compound & symmetry & system & method & result & measured \\
\hline
iron germanide Fe5Ge2 & C2/m, no. 12 & spins ferromagnetic & r²SCAN & length of lattice vector a 8.451 Å; cell length b 3.193 Å; unit cell dimension c 6.480 Å; crystallographic density Dx 8.081 g/cm^3; mean nearest-neighbor separation 2.508 Å; interaxial angle β in the conventional cell 93.99 degrees & - \\
cadmium hafnium fluoride CdHfF6 & P4/mmm, no. 123 & -1.5% biaxial strain in the (001) plane & r²SCAN & average volume per atom 19.0 Å³ per atom & - \\
iron aluminum boride Fe2AlB2 & Cmmm, no. 65 & +2.4% biaxial strain in the (001) plane & GGA-PBEsol & net magnetization 0.42 μ_B/atom & Fe2AlB2 (Cmmm): net moment 0.48 μB/atom (at 2 K, by magnetometry, on a single crystal) \\
Pd3In7 intermetallic & Im-3m, no. 229 & +1.2% uniaxial strain along [001] & r²SCAN & crystallographic density Dx 8.610 g/cm^3; mean nearest-neighbor separation 2.794 Å; shortest Pd–X distance (X in the first shell) 2.778 Å; maximum distance from Pd to its first-shell neighbors 2.927 Å; mean transverse strain ε_trans -0.317 % & - \\
platinum ruthenium nickel silicide PtRuNiSi3 & Pm, no. 6 & - & GGA-PBEsol & density of states N(E) averaged over approximately EF ± 0.4 eV 0.300 states/eV per atom & - \\
calcium magnesium germanide Ca3Mg2Ge4 & C2/m, no. 12 & - & WC & density of states N(E) averaged over approximately EF ± 0.2 eV 0.277 states/eV per atom & - \\
MoBaAsO6 & P312, no. 149 & - & r²SCAN & maximum local spin moment 0.801 μ_B & - \\
Cu2Al3 intermetallic & I4/mmm, no. 139 & - & HSE & density of states N(E) averaged over approximately EF ± 0.2 eV 0.292 states/eV per atom & - \\